Computed values

r2SCAN+U run on Cs₂V₂HF₅ (Ama2) finished: energy of formation = -2.57 eV per atom
r²SCAN run on CoSnF₇ (Cmcm) finished: energy of formation = -2.42 eV per atom
r2SCAN+U run on Li₇CuFe₂O₁₀ (P1̄) finished: energy of formation = -1.71 eV per atom
r²SCAN run on KNbS₂ (P6₃/mmc) finished: energy of formation = -1.40 eV per atom
r2SCANh run on titania (C2) finished: energy of formation = -3.29 eV per atom [lab value: TiO2 (phase not stated): formation enthalpy -944.7 kJ/mol (298 K)]
PBE run on CaPtIn4 (Cmcm) finished: energy of formation = -0.48 eV per atom
r2SCAN+U run on CuMn₂F₆ (C2/m) finished: energy of formation = -2.53 eV per atom
r²SCAN run on lanthanum trialuminide (Pm3̄m) finished: energy of formation = -0.29 eV per atom [lab value: LaAl3 (P63/mmc): formation enthalpy -176 kJ/mol (powder, direct calorimetry)]
r²SCAN run on CoTi₃S₆ (P3̄1c) finished: energy of formation = -1.41 eV per atom
r²SCAN run on Gd₂WO₆ (P2/c) finished: energy of formation = -3.22 eV per atom [lab value: Gd2WO6 (C2/c): formation enthalpy -2824 kJ/mol]
r²SCAN run on Ca₇Gd₂O₁₀ (R3̄m) finished: energy of formation = -3.27 eV per atom
r²SCAN run on Mn₂Co₃Ni₉P₇ (P6̄) finished: energy of formation = -0.53 eV per atom